[DFT-PBEsol] ZnIn2S4 in P-42m: static εr = 10
[GFN1-xTB (tight binding)] LiAg₃Br₄ in I4̄2m, Zn_Li, sublattice concentration 1/4: calculated largest spacing between adjacent energy levels near the Fermi level = 1.581 eV, calculated E_LUMO − E_HOMO = 0.000 eV
[PET-MAD-S 1.6 (machine-learned potential)] MgZnIn₂Si₂N₆ in P1: G_Hill = 89.77 GPa, isotropic Young's modulus in the Voigt–Reuss–Hill (VRH) scheme = 228.6 GPa, frequency of the highest optical mode at Γ in the computed cell = 880.6 1/cm, ΔH_mix relative to ZnInSiN₃ (Cc) and MgInSiN₃ (Cc) = 1.552 meV atom⁻¹, ν (Hill average) = 0.273, speed of sound (longitudinal, polycrystalline) = 7.356 km/s
[MS-B86bl] ZrZn3 in P63/mmc, (0001) surface, 6.5 Å film: calculated energy band gap = 0.0 eV
[DFT-PBEsol] BaCuSi (112̄0) in P6̄m2, 6.2 Å thick film: surface energy per unit area = 0.8 J/m²
[r2SCAN+rVV10] NaCl-type mercury sulfide: reflectivity at 589 nm = 34.31 %, index of refraction at 589 nm = 3.766, index of refraction at 193 nm = 1.092, extinction coefficient κ (λ = 193 nm) = 1.423; vs observed: HgS (cinnabar, P3121): refractive index 2.854 (at 589 nm)
[MS-PBEl] Zr₅Pt₃ in P6₃/mcm: density of states within about 0.4 eV of the Fermi energy = 0.991 states/eV per atom
[DFT-PBEsol] Cu₂GaAlSe₄ in I4̄2m, Br_Se, sublattice concentration 1/16 (remark: doubtful): total magnetic moment per cell = 0.428 μB, maximum local spin moment = 0.088 μB
[DFT-HSE06] indium sulfide (In₂S₃) in Fddd, neutral Va_S (site 1 of 2), supercell of 40 atoms: calculated largest spacing between adjacent energy levels near the Fermi level = 1.613 eV, calculated E_LUMO − E_HOMO = 0.000 eV; vs observed: undoped In2S3 (β, I41/amd): band gap 2.0 eV (direct)
[DFT-PBEsol] NbPt (100) in Pmma, 9.2 Å thick film: density of states within about 0.2 eV of the Fermi energy = 1.027 states/eV per atom
[DFT-PBEsol] CsScS₂ in R3m, neutral Va_S (site 2 of 2), supercell of 28 atoms (remark: doubtful: the moment doesn't fit the electron count, so bands are partly filled on this k-mesh): total magnetic moment per cell = 1.108 μB, maximum local spin moment = 0.078 μB
[rVV10] Sb₃AsS₆ in P2₁/m: a-axis length = 11.65 Å, b lattice parameter = 3.855 Å, unit-cell edge length c = 11.86 Å, crystallographic density Dx = 4.097 g/cc, mean nearest-neighbour distance = 2.532 Å, conventional unit cell angle β = 105.7 °
[MACE-MPA-0 (machine-learned potential)] Ba₃SrMg₈ in R3m, neutral Va_Sr, vs. pure elements, 48 atoms/cell: formation energy E_f = 1.4 eV
[DFT-HSE06] TlIn₄I₅ in Immm, neutral Va_I (site 1 of 3), vs. pure elements, 30 atoms/cell (remark: doubtful: it includes the strain energy of another functional's geometry): formation energy E_f = 2.7 eV
[DFT-PBEsol] TiNi₂Si₆ in C2/m: density of states within about 0.4 eV of the Fermi energy = 0.427 states/eV per atom
[HSE12s] WMo₂VS₈ in P3m1, Sb_S (site 4 of 8), sublattice concentration 1/24: total magnetic moment per cell = 3.88 μB, maximum local spin moment = 1.423 μB
[HLE17] Sn₅S₈Se₂ in P3̄m1, Ge_Sn (site 1 of 3), sublattice concentration 1/15: calculated largest spacing between adjacent energy levels near the Fermi level = 0.845 eV, calculated E_LUMO − E_HOMO = 0.845 eV; vs observed: undoped SnS1.6Se0.4 (alloy, P-3m1): band gap 1.9 eV (300 K, piezoreflectance)
[rMS-RPBEl] lithium metathioborate (LiBS₂) in I4̄2d: direction-averaged hole mass mh (harmonic mean) = 0.524 m_0
[LDA+SOC] CoPt2 in I4/mmm, (110) surface, 3.8 Å film: work function = 5.7 eV
[PET-OMat-S (machine-learned potential)] HfMoGe (001) in Pnma, 4.1 Å thick film: surface energy per unit area = 2.1 J/m²
[r2SCAN-L] KZrF₅ in Immm (remark: doubtful: it includes the strain energy of another functional's geometry): enthalpy of formation = -3.6 eV atom⁻¹
[DFT (LDA)] MnPt₇Si₂ in I4/mmm (remark: not the ground state): total magnetic moment per atom = 0.4 μ_B/atom
[DFT-r2SCAN] chalcopyrite silver indium sulfide in I4̄2d, Na_In, sublattice concentration 1/8: a-axis length = 5.834 Å, unit-cell edge length c = 11.60 Å, average of the 4 shortest interatomic distances from the doping site = 2.662 Å, relative change in volume per atom = 0.186 %
[DFT-HSE06] Ca5VO6 in C2/m, S substituting for O (site 1 of 2), 1 in 24 (remark: not the ground state): a-axis length = 5.819 Å, b lattice parameter = 10.08 Å, unit-cell edge length c = 5.811 Å, average of the 6 shortest interatomic distances from the doping site = 2.548 Å, relative change in volume per atom = 2.662 %